Simulation summary

With DFT (PBE), we obtain for cubic KNbO3 a density of 4.582 g/cm³, an average nearest-neighbor distance of 2.180 Å, a lattice parameter along the a axis of 4.026 Å and a shortest interatomic distance involving Nb of 2.013 Å. As measured, it has a density of 4.634 g/cm³ (cubic perovskite, calculated from crystal structure) and a = 4.007 Å (perovskite, single lattice constant given, cubic cell implied).

With DFT (PBEsol), we obtain for M'-LuTaO4 (space group P2/c, No. 13) (+3% biaxial strain in the (001) plane) a calculated electronic band gap of 4.05 eV.

Calculations on Ge4SSe3 (space group Pm, No. 6) with vdW-DF-cx yield an electron effective mass m* of 0.21 m0.

Calculations on zinc-blende AlAs (space group F-43m, No. 216) (-2% biaxial strain in the (001) plane) with PET-OMat-S (machine-learned potential) yield an atomic volume of 23.0 Å3/atom. Experimentally, unstrained AlAs (F-43m) has a volume of 22.67 Å³/atom (diffraction).